Simulation summary

| formula | symmetry | case | theory | remark | computed Eg [eV] | experiment |
|---|---|---|---|---|---|---|
| Al5InSb6 | P3m1 | - | PBE0 | - | 2.20 | - |
| AlGaIn2As4 | Pm | -1.5% (100) biaxial strain | LAK | - | 0.77 | - |
| HgK2F4 | I4/mmm | - | PBE0@PBE | - | 4.48 | - |
| InSb2Ga3N6 | P31m | - | DFT-PBE | - | 0.00 | - |
| tetragonal perovskite TiPbO3 | - | - | GW (G0W0 from PBE) | - | 3.57 | - |
| In6SbAs2P3 | P31m | +2% (0001) biaxial strain | PBEsol0 | - | 0.48 | - |
| zinc-blende BSb | - | - | GW (G0W0 from PBE) | - | 1.13 | - |
| BiGaNi2 | Pmc2_1 | - | DFT (LDA) | - | 0.00 | - |
| Ag2MnSn | Fm-3m | - | WC | - | 0.00 | - |
| Pt3TaS6Se2 | P2/m | - | DFT-PBE | - | 0.00 | - |
| HfZrGe2 | P4/mmm | - | LDA (VWN) | - | 0.00 | - |
| greenockite (CdS) | - | pressurized to 4 GPa | DFT-PBEsol | - | 1.21 | CdS (hexagonal, P63mc) at ambient pressure: band gap = 2.42 eV |
| TiPtSi | Pnma | +1.6% biaxial strain in the (001) plane | DFT-PBE | - | 0.00 | - |
| SbHF2 | P4/mmm | - | PBE0 | - | 0.00 | - |
| NbTaLi2O6 | R3 | +2.4% strain along [1-100], no Poisson relaxation | DFT-PBE | - | 3.41 | - |
| Al2AsBi | R3m | - | PBEsol0 | - | 0.79 | - |
| Sn2SSe | Pmc2_1 | - | DFT (LDA) | doubtful | 0.49 | - |
| rhombohedral Al4C3 | R-3m | +3% (11-20) biaxial strain | mBJ | - | 1.70 | unstrained Al4C3 (R-3m): band gap = 3.0 eV (approximate value) |
| SnCdN2 | P3m1 | pressurized to 3 GPa | DFT-PBEsol | - | 0.00 | - |
| Hg3P2 | Ia-3 | - | hybrid DFT (HSE06) | - | 0.00 | - |
| AlGaO3 | R3m | - | HSE06@PBE | - | 4.68 | AlGaO3 (alloy, R-3c): band gap = 6.45 eV (film, XPS energy-loss onset) |
| Mg7HgTe8 | Pm | - | DFT (r2SCAN) | - | 1.74 | - |
| rock-salt NaBr | - | -1.2% (001) biaxial strain | GW (G0W0 from LDA) | - | 6.52 | unstrained NaBr (NaCl structure, Fm-3m): band gap = 7.5 eV |
| Sn3ZrS4Se4 | - | ultrathin sheet | revPBE | - | 0.32 | - |
| MoW2NbS8 | Pmm2 | +2% (010) biaxial strain | DFT-PBE | - | 0.00 | - |
| ScSb3STe5 | R3m | - | PBE+D3(BJ) | - | 0.21 | - |
| VMgAsO6 | Cm | - | hybrid DFT (HSE06) | - | 3.86 | - |
| NbO | Pm-3m | -1% (001) biaxial strain | DFT-PBEsol | - | 0.00 | unstrained NbO (Pm-3m): band gap = 0 eV (a metal, no gap) |
| LuScO3 | P3m1 | - | WC | - | 3.52 | - |
| Al3BN4 | Pm | - | LAK | - | 5.30 | - |
| LaIBr | P-6m2 | - | PBE+D3(BJ) | - | 0.00 | - |
| α-BeBr2 | - | -3.6% strain along [001], no Poisson relaxation | LDA (VWN) | - | 5.04 | - |